Computed values

* orthorhombic dicalcium germanide: vdW-DF3-opt2 volume 27 Å³/atom [expt.: Ca2Ge (P63mc): volume 31.39 Å³/atom (diffraction)]
* vacancy-ordered double perovskite cesium hexaiodotellurate: optB86b-vdW volume 44 Å³/atom
* MgFe2O4 (space group Imma): r2SCAN0 volume 10 Å³/atom [expt.: MgFe2O4 (P4122): volume 9.98 Å³/atom (diffraction)]
* YbAgGe (space group P-62m): optB88-vdW volume 21 Å³/atom [expt.: volume 19.81 Å³/atom (diffraction)]
* LaCOB (Ca4LaO(BO3)3) (space group Cm, monoclinic): optB86b-vdW volume 13 Å³/atom [expt.: volume 13.01 Å³/atom (diffraction)]
* Rh2FeSn (space group I4/mmm): AM05 volume 15 Å³/atom
* Ti2CS MAX phase: BLYP volume 13 Å³/atom [expt.: volume 12.49 Å³/atom (diffraction)]
* orthorhombic silver sulphate: r2SCAN volume 14 Å³/atom [expt.: volume 13.40 Å³/atom (diffraction)]
* ilmenite magnesium metatitanate: r2SCAN volume 10 Å³/atom [expt.: volume 10.26 Å³/atom (diffraction)]
* defect chalcopyrite mercury thiogallate: r2SCAN volume 23 Å³/atom [expt.: volume 22.21 Å³/atom (diffraction)]
* ReCl3 (space group R-3m): BEEF-vdW volume 28 Å³/atom [expt.: volume 26.13 Å³/atom (diffraction)]
* tetragonal diiron boride: revPBE volume 9 Å³/atom [expt.: volume 9.24 Å³/atom (diffraction)]
* KBaB5O9 (space group P21/c): optB88-vdW volume 12 Å³/atom [expt.: volume 12.29 Å³/atom (296 K, diffraction)]
* Ag2WO4 (space group Pnn2): PBE volume 14 Å³/atom
* molybdenum pentafluoride (MoF5) (space group C2/m, monoclinic): BLYP (remark: it relaxed far from the starting structure) volume 61 Å³/atom [expt.: volume 14.65 Å³/atom (diffraction)]
* K3Nb2AsSe11 (space group Cc, monoclinic): vdW-DF2 volume 31 Å³/atom [expt.: volume 27.76 Å³/atom (diffraction)]